DFT results

HfPdGe (Pnma) / DFT-r2SCAN / net magnetization 0.00 μ_B/atom
NaCuSe (sodium copper selenide) (P4/nmm) / DFT-r2SCAN / V/N 18.7 Å^3/atom; vs experiment: volume = 19.11 Å³/atom (diffraction)
YNi2B2C (I4/mmm) / DFT-r2SCAN / mass density 6.18 g/cm^3 / energy above the lowest-energy combination of other phases -29 meV per atom / cohesive energy 6.13 eV per atom / Fermi-level density of states 0.55 per eV per atom
SnS doped to 10^19.5 cm⁻³ with sodium and grown at 300 °C with the anion chemical potential a fraction 1 of the way from the anion-poor to the anion-rich limit / our DFT code (r2SCAN) (remark: an upper limit) / log10 of the compensating charge concentration in cm⁻³ 12
4H-SiC crystal grown at 1425 °C (anion share 1) with Al incorporated at 10^20.1 cm⁻³ / VASP (PBEsol) (remark: in holes, at the solubility limit) / log₁₀(doping limit/cm⁻³) 19.24
La3Bi intermetallic (Pm-3m), (111) slab / DFT-PBE / E_vac − EF 2.96 eV
AsH3 on a Si–Ge dimer of Si(100) at +3% strain / PySCF (PBE-D3) / binding energy of the undissociated molecule 0.738 eV / activation barrier for H transfer 0.321 eV / binding energy of the dissociated molecule 2.26 eV / energy gain from molecular to dissociative adsorption 1.52 eV
LaYO2Br2 (P4mm) / DFT-r2SCAN / V/N 22.0 Å^3/atom
Cd2OCl2 (P-3m1) / DFT-HSE06 / theoretical band gap 2.52 eV
RbGeBr3 (Pna21), interstitial H / the study of a defect (r2SCAN+rVV10, against HSE06's band edges, with one trapped carrier's self-interaction removed) / defect formation enthalpy at mid-gap EF under the growth conditions most favourable to the defect 1.26 eV
10 µm, 2×10¹⁵ cm⁻³ doped 2H-BN drift layer / DFT-PBEsol / formation energy with respect to the binary compounds 16.4 meV per atom
LaZrBi intermetallic (I4/mmm) / r2SCAN+rVV10 / mass density 8.35 g/cm^3 / energy above the lowest-energy combination of other phases 132 meV per atom / cohesive energy 4.99 eV per atom / Fermi-level density of states 0.79 per eV per atom
NV⁻ in diamond with side Si at (−1, −1, 0)% strain, 0.56% ¹³C and 10% ²⁹Si / our DFT code (PBE, 216 sites) and PyCCE / isotropic hyperfine coupling of ¹³C at C1 140 MHz / nuclear memory count per defect centre 0.268 / FID time T2* 3.21 µs / Hahn-echo T2 1.70 ms
BaLaGa intermetallic (Pmmn) / r2SCAN+rVV10 / maximum on-site magnetic moment 0.13 Bohr magnetons / magnetisation μ0M 0.02 T
ThRhSbN (P4/nmm), (001) slab / RPBE (remark: on the Th side of (001), nearest to N and Th) / RPBE energy barrier for dissociative chemisorption of N2(g) 2.76 eV / ΔE‡(N2* dissociation, RPBE) 3.02 eV / RPBE transition-state energy for N2 dissociation 2.76 eV / E_ads(dissociated N2, adjacent fragments, RPBE) 1.77 eV
Zr(HPO3)2 (P-3m1) / r2SCAN+U, scaled to measurement / r2SCAN+U ²E → ⁴A₂ transition energy of Mn⁴⁺ 1.77 eV
magnesium-doped GaN with a dopant concentration of 10^17.4 cm⁻³, grown at 1100 °C with anion share 1 and a hydrogen partial pressure of 10^0 bar / our DFT code (r2SCAN) (remark: hydrogen from H2 or its compound with the anion, whichever gives it the lower chemical potential) / position of the Fermi level at 300 K 0.196 eV / acceptor ionization energy EA 0.218 eV
solid solution of 25 mol% MoS2 in WS2, Nb-doped at a level of 10^20.6 cm⁻³, after growth at 1025 °C with anion share 0.65 / VASP (PBEsol with hybrid band edges) / log10 of the hole concentration in cm⁻³ 20.60 / log₁₀ of the solute saturation concentration in cm⁻³ 20.42 / solute supersaturation Δμ 0.179 eV
PdAuZnGa (P4/nmm) / DFT-r2SCAN / formation energy -0.34 eV per atom
La2Ni2Zn intermetallic (Immm) / DFT-r2SCAN / formation energy -0.32 eV per atom
LaCuSb2 (lanthanum copper antimonide) (P4/nmm) / DFT-r2SCAN / net magnetization 0.00 μ_B/atom
Ti3Sn2C2 (titanium tin carbide) (P-3m1), (0001) slab / PET-MAD / MLIP transition-state energy for H2 dissociation on MLIP-relaxed structures 0.99 eV / machine learning force field (MLFF) energy of nondissociative H2 adsorption at MLFF-relaxed geometries -0.12 eV / dissociative adsorption energy of H2 with fragments on neighboring sites, relaxed and evaluated with a machine-learned potential 0.28 eV
0.65 µm, 1×10¹⁵ cm⁻³ doped Ga4As3P layer / PBE bands matched to HSE06, with golden-rule ionisation and PBE phonon scattering in an energy-diffusion equation / electric field at αp = 10⁴ cm⁻¹ 0.363 MV/cm
Ca3Y2O6 (calcium yttrium oxide) (C2) / DFT-r2SCAN / net magnetization 0.00 μ_B/atom
YBiO2Cl2 (Imma) / r2SCAN+D4 / V/N 17.7 Å^3/atom
Rb2CuRhCl6 (P-3m1) / DFT-HSE06 / theoretical band gap 1.81 eV
PaOI2 (R3m) / r2SCAN+rVV10 / formation energy -2.22 eV per atom
LiPt2Sn intermetallic (Fm-3m), (111) slab / DFT-PBE / E_surf 0.81 J/m^2
Si: the Si(001) surface with 1 As, 1 P and 4 H added, structure 2d3df6 / DFT-r2SCAN / net change in energy since the start -4.62 eV
Sr3H2(BH4)2F2 (C2/m) / r2SCANh / net magnetization 0.00 μ_B/atom
Y5I (yttrium iodide) (P-3m1) / DFT-r2SCAN / maximum on-site magnetic moment 0.28 Bohr magnetons / magnetisation μ0M 0.06 T / abs((N_↑ − N_↓)/(N_↑ + N_↓)) at EF 17 % / energy advantage of parallel spin alignment over the best alternative arrangement -49 meV per magnetic atom
TlCd8Rh15O32 (R-3m) / DFT-r2SCAN / mass density 7.60 g/cm^3 / energy above the lowest-energy combination of other phases 4 meV per atom / cohesive energy 4.29 eV per atom